First-principles data

- orthorhombic Ta6PdPo in Cmcm: r²SCAN D_calc 14.62 g/cc, energy above the convex hull of competing phases 86 meV per atom, cohesive energy 6.82 eV/atom, density of states at the Fermi energy 0.70 per eV per atom
- Mg2TiO3 in P-6m2: r²SCANh magnetic moment per atom 0.00 μ_B/atom
- monoclinic Mn7Ge4 (manganese germanide) in Cm: r²SCAN K0 75 GPa
- tetragonal ordered Cs0.5K0.5Si in I4_1/acd: r²SCAN+rVV10 modulus of rigidity (G) 10 GPa, Young's modulus of elasticity 25 GPa
- Tl2CaSe2 in Ibam: rev-vdW-DF2 formation energy per atom -0.86 eV/atom
- monoclinic Sr2RuTaO6 (strontium ruthenium tantalum oxide) in P2_1/c, V_{O}^{×} center, oxygen-rich environment: r²SCAN defect formation energy 5.11 eV
- orthorhombic Cs2AcF5 (cesium actinium fluoride) in Cmcm: PBE0 volume 22.5 Å3/atom
- monoclinic SbAsTe3 in C2/m: r²SCAN+rVV10 D_calc 6.19 g/cc, energy above the convex hull of competing phases -2 meV per atom, cohesive energy 2.74 eV/atom
- monoclinic CaMgCl4 (calcium magnesium chloride) in P2/m, (10-1) slab: r²SCAN+rVV10 ionization potential 7.94 eV
- rhombohedral Ni6Mo2Sb2O17 in R32: r²SCAN+U+rVV10 modulus of rigidity (G) 48 GPa, Young's modulus of elasticity 123 GPa
- monoclinic Li4Cd2SnGeO8 in Pm: r²SCAN calculated Eg (direct) 2.65 eV
- hexagonal SrNbON in P6_3mc: r²SCAN modulus of rigidity (G) 119 GPa, Young's modulus of elasticity 295 GPa
- trigonal Hf2Ta4C5 (hafnium tantalum carbide) in P3_112: r²SCAN magnetic moment per atom 0.00 μ_B/atom
- cubic Sr3Te2Br2 in I2_13: r²SCAN+rVV10 formation energy per atom -2.11 eV/atom
- orthorhombic LaPd5Hg4 intermetallic in Cmmm: r²SCAN formation energy per atom -0.37 eV/atom
- Sr2Pd2Al in Fdd2: r²SCAN volume 24.7 Å3/atom; vs experimental value: volume 24.52 Å³/atom (293 K, diffraction)